We ran PET-OMat-S (machine-learned potential) on Nb3W2 (space group C2/m) and found that its volume is 17.3 Å³ per atom.
Experiment gives unstrained Mg2SiO4 (Pnma) a volume of 10.37 Å³/atom (295 K, diffraction). When magnesium orthosilicate (space group No. 164) (-0.75% uniaxial strain along [1-100]) is calculated with PET-OMAD-S (machine-learned potential), the volume is 10.5 Å³ per atom.
We ran PET-MAD-S 1.6 (machine-learned potential) on ScTi5N6 (space group No. 12) (at 8 GPa) and found that its volume is 9.5 Å³ per atom.
When Hf3ZrO2 (space group C2/m) is calculated with HSE06, the volume is 15.4 Å³ per atom.
We ran r2SCAN+D3(BJ) on Ge8H19AlCl2N2 (space group No. 4) and found that its volume is 15.4 Å³ per atom.
When CsRbK2Pt2Te4 (space group C2) (-0.5% biaxial strain in the (010) plane) is calculated with r²SCAN, the volume is 34.9 Å³ per atom.
Experimentally, InNbO4 (P2/c) has a volume of 11.96 Å³/atom (diffraction). We ran r2SCAN+rVV10 on indium niobate (space group No. 18) and found that its volume is 12.0 Å³ per atom.
When Sc4PSeS2 (space group P2/m) is calculated with PET-OMat-S (machine-learned potential), the volume is 18.8 Å³ per atom.